Computed values

## VMoGe4 (space group Cmmm), 1/1 SL
DFT (PBEsol) results
near-Fermi-level density of states (DOS, window half-width ≈ 0.4 eV): 0.387 states/eV per atom
G_Hill: 128.6 GPa
polycrystalline Young's modulus (Hill): 305.8 GPa
Poisson's ratio (Hill): 0.189
polycrystalline longitudinal elastic wave velocity vl: 6.356 km s⁻¹
polycrystalline transverse sound velocity: 3.935 km s⁻¹

## CaCo2Ga2 (space group Fddd)
r²SCAN+rVV10 results
volume per atom: 16.8 A^3/atom

## YNi2Ge2 (space group P4/nmm)
r²SCAN+rVV10 results
volume per atom: 15.6 A^3/atom

## Hf2ZrScNb4 (space group Cmm2), 2/2 SL
vdW-DF2 results
formation energy from the elements: 0.09 eV atom⁻¹

## CaTlSCl, sheet, two layers, turned 180°, Tl over S
HSE12s results
remark: doubtful
IP: 7.57 eV

## Cs2KCu3AsP (space group R3m)
DFT (PBEsol) results
computed energy gap: 1.26 eV

## chromium sulfide chloride, 2D form, bilayer, parallel stacking, Cl over Cr
rVV10 results
net magnetization: 1.00 Bohr magnetons per atom

## tantalum diselenide (space group R-3m)
r²SCAN+rVV10 results
near-Fermi-level density of states (DOS, window half-width ≈ 0.4 eV): 0.468 states/eV per atom

## MnPtNi6 (space group P4/mmm), 1 + 1 superlattice
DFT (LDA) results
near-Fermi-level density of states (DOS, window half-width ≈ 0.4 eV): 1.567 states/eV per atom
degree of spin polarisation around EF: -2.29 %
G_Hill: 104.0 GPa
polycrystalline Young's modulus (Hill): 271.6 GPa
highest spin moment of any atom: 2.612 μ_B
magnetocrystalline anisotropy per atom (positive favours an easy axis over an easy plane): -0.108 meV/atom

## Ir2Ni4Al2C (space group P4/mmm)
SCAN+rVV10 results
volume per atom: 11.4 A^3/atom

## cubic boron arsenide
MACE-MPA-0 (machine-learned potential) results
volume per atom: 13.9 A^3/atom
experiment: volume = 13.63 Å³/atom (diffraction)

## Co2GaGe (space group Fm-3m)
hybrid DFT (HSE06) results
near-Fermi-level density of states (DOS, window half-width ≈ 0.4 eV): 0.250 states/eV per atom
degree of spin polarisation around EF: -8.09 %
highest spin moment of any atom: 1.050 μ_B

## Sc4Ir2CoNi (space group R-3m), 1/1 SL
DFT (r2SCAN) results
formation energy from the elements: -0.78 eV atom⁻¹

## cubic perovskite yttrium orthoaluminate
SevenNet-l3i5 (machine-learned potential) results
Poisson's ratio (Hill): 0.244
polycrystalline longitudinal elastic wave velocity vl: 8.285 km s⁻¹
polycrystalline transverse sound velocity: 4.819 km s⁻¹
Debye temperature ΘD from the average sound velocity: 731.9 K
experiment: YAlO3 (Pnma): longitudinal speed of sound = 8.13 km/s (at room temperature, from the elastic moduli and density); YAlO3 (perovskite structure, Pnma): transverse speed of sound = 4.57 km/s (polycrystal)

## In2GaAlSb2As2 (space group Cm), 2/2 SL
DFT (r2SCAN) results
volume per atom: 28.7 A^3/atom

## RbKO2 (space group Aem2), 1/1 SL
mBEEF results
remark: doubtful
directionally averaged hole effective mass (harmonic mean): 8.345 m_e

## NdGa2Sb (space group P4/mmm)
DFT (PBEsol) results
net magnetization: 0.84 Bohr magnetons per atom

## LaYMnRh2 (space group Pmmm), 1/1 SL
DFT (r2SCAN) results
net magnetization: 0.84 Bohr magnetons per atom

## In2Cu5Ir5 (space group P2/m), 1/1 SL
DFT (r2SCAN) results
computed energy gap: 0.00 eV

## InGaBiAs (space group P-4m2), 2/2 SL
DFT (PBEsol) results
elastic constant C33: 69.43 GPa
elastic constant C44: 23.89 GPa
Poisson's ratio (Hill): 0.315
polycrystalline longitudinal elastic wave velocity vl: 3.378 km s⁻¹
polycrystalline transverse sound velocity: 1.755 km s⁻¹
Debye temperature ΘD from the average sound velocity: 188.5 K

## Nb6TeS (space group P-3), 3 + 3 superlattice
DFT (r2SCAN) results
density ρ: 8.625 g/cm^3
average nearest-neighbor distance ⟨dNN⟩: 2.651 angstrom
unit-cell edge length a: 7.311 angstrom
c lattice constant: 8.947 angstrom
average distance from Te to its 12 nearest neighbors: 2.924 angstrom
average distance from S to its 12 nearest neighbors: 2.855 angstrom

## HfBiTe, 2D form
r²SCAN+D3(BJ) results
computed energy gap: 0.00 eV

## IrRhGe2 (space group P2_1/c), 2/2 SL
hybrid DFT (HSE06) results
volume per atom: 15.1 A^3/atom

## Sr3Pb3N2Bi2 (space group P-3m1), 2/2 SL
hybrid DFT (HSE06) results
remark: doubtful: the gap is so narrow that the bands may be crossed or inverted
computed energy gap: 0.09 eV

## RuO2 (space group P42/mnm)
hybrid DFT (HSE06) results
remark: doubtful: it includes the strain energy of another functional's geometry
formation energy from the elements: -1.03 eV atom⁻¹
experiment: formation enthalpy = -72.8 kcal/mol, or -1.05 eV/atom (298 K)

## Y2Si3Ge3 (space group C2/m), 2/2 SL
DFT (r2SCAN) results
average distance from Ge to its 2 nearest neighbors: 2.556 angstrom
average distance from Si to its 2 nearest neighbors: 2.469 angstrom

## BaSrFeRuO6 (space group F-43m), 1 + 1 superlattice
DFT (r2SCAN) results
remark: not the ground state
formation energy from the elements: -2.19 eV atom⁻¹

## TaVIr2 (space group P4/mmm), 1/1 SL
SOGGA results
volume per atom: 14.4 A^3/atom

## Y4PdPtAl2 (space group Pmm2), 1/1 SL
PET-OMat-S (machine-learned potential) results
G_Hill: 17.55 GPa
polycrystalline Young's modulus (Hill): 48.60 GPa
Poisson's ratio (Hill): 0.385
polycrystalline longitudinal elastic wave velocity vl: 3.878 km s⁻¹
polycrystalline transverse sound velocity: 1.679 km s⁻¹
Debye temperature ΘD from the average sound velocity: 196.6 K

## manganese disulfide (space group P-3m1)
hybrid DFT (HSE06) results
computed energy gap: 0.17 eV
experiment: MnS2 (Pa-3): band gap = 2.0 eV (approximate value quoted from Zhou et al.)

## YSiGe (space group P6/mmm), 4/4 SL
r²SCAN+D3(BJ)+SOC results
volume per atom: 20.0 A^3/atom

## YSn (space group Cmcm)
DFT (PBEsol) results
near-Fermi-level density of states (DOS, window half-width ≈ 0.4 eV): 0.552 states/eV per atom